{"formula": "rock-salt CaO", "sg": "Fm-3m", "case": "-3.6% biaxial strain in the (110) plane", "xc": "HLE17", "CBM effective mass [mₑ]": 0.65, "measured": "unstrained CaO (phase not stated): electron mass 0.5 m_e (700 K, Hall mobility)"}
{"formula": "Ba2ZnBi2", "sg": "Cmc21", "xc": "PBEsol", "V/N [Å³/atom]": 37, "measured": "Ba2ZnBi2 (Ibam): volume 36.96 Å³/atom (200 K, diffraction)"}
{"formula": "Zr2PdMn3Al2", "sg": "No. 156", "case": "+1.6% (10-10) biaxial strain, out-of-plane dimension fixed", "xc": "r2SCAN", "net magnetic moment μ [μB per atom]": 1.3}
{"formula": "Cs2CuAuCl6", "sg": "No. 139", "xc": "r2SCAN", "bulk modulus [GPa]": 17}
{"formula": "α-Li3N", "case": "+2% (0001) biaxial strain, out-of-plane dimension fixed", "xc": "PBEsol", "remark": "doubtful", "average high-frequency dielectric constant": 5.953, "directionally averaged long-wavelength refractive index": 2.440, "measured": "unstrained Li3N (P6/mmm): refractive index 2.12 (at 589 nm)"}
{"formula": "Pb3O4", "sg": "Pbam", "case": "-0.5% uniaxial strain along [100]", "xc": "SOGGA11", "calculated energy gap [eV]": 1.5, "measured": "unstrained Pb3O4 (P42/mbc): band gap 2.1 eV (diffuse reflectance spectroscopy)"}
{"formula": "HSbSe2", "sg": "C2/m", "xc": "r²SCAN+D3(BJ)", "V/N [Å³/atom]": 23}
{"formula": "spinel ZnGa2O4", "case": "+1.5% (001) biaxial strain, out-of-plane dimension fixed", "xc": "PBEsol", "CBM effective mass [mₑ]": 0.22}
{"formula": "CaPd6Bi", "sg": "No. 65", "xc": "SevenNet-l3i5 (machine-learned potential)", "V/N [Å³/atom]": 18}
{"formula": "ZnBi2Te", "sg": "No. 160", "xc": "rev-vdW-DF2", "remark": "without LO-TO splitting", "highest optical phonon frequency at Γ [1/cm]": 171}
{"formula": "tetragonal SrHfO3", "sg": "I4/mcm", "case": "+1.5% uniaxial strain along [110]", "xc": "HSE06", "unit-cell parameter a [Å]": 5.768, "c lattice constant [Å]": 8.228, "ρ_calc [g cm⁻³]": 7.622, "mean distance to the closest neighbouring atom [Å]": 2.180, "shortest Hf nearest-neighbour distance [Å]": 2.057, "distance from hafnium to the furthest atom in its first coordination sphere [Å]": 2.093, "measured": "unstrained SrHfO3 (orthorhombic perovskite, Pnma): density 7.6 g/cm³"}
{"formula": "In5N3As2", "sg": "No. 139", "case": "P = 3 GPa", "xc": "r2SCAN", "calculated energy gap [eV]": 0.0}
{"formula": "LaCu5", "sg": "No. 216", "xc": "r²SCAN-L", "V/N [Å³/atom]": 16}
{"formula": "SnGa4S7", "sg": "Pc", "case": "-2% biaxial strain in the (001) plane", "xc": "HSE06", "calculated minimum vertical band gap [eV]": 3.649, "measured": "unstrained SnGa4S7 (monoclinic, Pc): band gap 3.1 eV"}
{"formula": "KZnP", "sg": "No. 187", "xc": "RPA@r²SCAN", "enthalpy of formation [eV atom⁻¹]": -0.6}
{"formula": "NbRuSi", "sg": "No. 62", "xc": "BEEF-vdW", "enthalpy of formation [eV atom⁻¹]": -0.7}
{"formula": "Ge4SiC5", "sg": "No. 8", "case": "uniaxial [010] strain of +1.5%", "xc": "PBEsol", "V/N [Å³/atom]": 12}
{"formula": "LaCuPb", "sg": "No. 186", "xc": "HSE06", "V/N [Å³/atom]": 26}
{"formula": "Hg2MgZnSe4", "sg": "Aem2", "xc": "TPSSh", "calculated energy gap [eV]": 1.0}
{"formula": "HfTi3Si2", "sg": "No. 42", "xc": "PBEsol", "density of electronic states g(E) within roughly 0.2 eV on either side of the Fermi level [states/eV per atom]": 0.505}
{"formula": "CsCl-type PdIn", "case": "+1.2% biaxial strain parallel to (110)", "xc": "HSE06", "calculated energy gap [eV]": 0.0, "measured": "unstrained PdIn (B2, Pm-3m): band gap 0 eV (a metal, no gap)"}
{"formula": "C2N4O4S3", "sg": "No. 15", "xc": "rVV10", "CBM effective mass [mₑ]": 2.88}
{"formula": "Sc4AuCu2Ga", "sg": "No. 166", "xc": "HSE06", "calculated energy gap [eV]": 0.0}
{"formula": "Sc5Sb", "sg": "No. 65", "case": "P = 0.5 GPa", "xc": "PBEsol", "density of electronic states g(E) within roughly 0.2 eV on either side of the Fermi level [states/eV per atom]": 1.522}
{"formula": "AgAlSe2", "sg": "Pna21", "xc": "HSE06", "V/N [Å³/atom]": 25, "measured": "AgAlSe2 (I-42d): volume 23.83 Å³/atom (diffraction)"}
{"formula": "V3C", "sg": "No. 63", "xc": "r2SCAN", "enthalpy of formation [eV atom⁻¹]": -0.4}
{"formula": "LiGaCl4", "sg": "No. 82", "xc": "evGW0@r²SCAN", "calculated energy gap [eV]": 8.5}
{"formula": "Ge2SeTe", "case": "isolated sheet", "xc": "rev-vdW-DF2", "remark": "doubtful", "CBM effective mass [mₑ]": 0.35}
{"formula": "PdCu15", "sg": "No. 187", "xc": "SevenNet-0 (machine-learned potential)", "remark": "without LO-TO splitting", "highest optical phonon frequency at Γ [1/cm]": 246}
{"formula": "Ta4Pt5Pd", "sg": "No. 123", "case": "+4.5% [100] uniaxial strain, lateral dimensions fixed", "xc": "PET-OMAD-S (machine-learned potential)", "E(ε) − E(0) [meV/atom]": 31.66, "uniaxial tensile stress (negative in compression) [GPa]": 13.01}
{"formula": "Cd3Hg2Zn3S8", "sg": "P3m1", "xc": "HSE06", "enthalpy of formation [eV atom⁻¹]": -0.7}
{"formula": "CuCdZn2O4", "sg": "No. 156", "xc": "MACE-MPA-0 (machine-learned potential)", "remark": "without LO-TO splitting", "highest optical phonon frequency at Γ [1/cm]": 485}